orthorhombic GdBiSc2O6 in No. 31 by DFT (r2SCAN) => volume 12.8 Å³ per atom
hexagonal CdTe in No. 181 by r2SCAN+rVV10 => volume 30.8 Å³ per atom [experimental value: CdTe (F-43m): volume = 34.01 Å³/atom (diffraction)]
cubic MoF4 in No. 229 by r2SCAN+U => volume 10.9 Å³ per atom
Ti2GaC MAX phase in No. 194 by DFT (r2SCAN) => volume 13.6 Å³ per atom
zinc-blende FeN by DFT (PBE) => volume 9.4 Å³ per atom [experimental value: volume = 9.99 Å³/atom (diffraction)]
triclinic BaThTi2O6 in No. 2 by r2SCAN+U => volume 13.0 Å³ per atom
LiMnTe2 in I-42d by DFT (r2SCAN) => volume 30.5 Å³ per atom
monoclinic FeBr2·2H2O in No. 12 by r2SCAN+U+rVV10 => volume 13.8 Å³ per atom
orthorhombic BiTeBr in No. 62 by r2SCAN+rVV10 => volume 33.5 Å³ per atom
SrNb2O6 in Amm2 by DFT (r2SCAN) => volume 13.8 Å³ per atom [experimental value: SrNb2O6 (P21/c): volume = 13.18 Å³/atom (diffraction)]
orthorhombic RbPbCl3 in No. 65 by r2SCAN+rVV10 => volume 27.7 Å³ per atom
PdP2 in C2/c by DFT (r2SCAN) => volume 16.9 Å³ per atom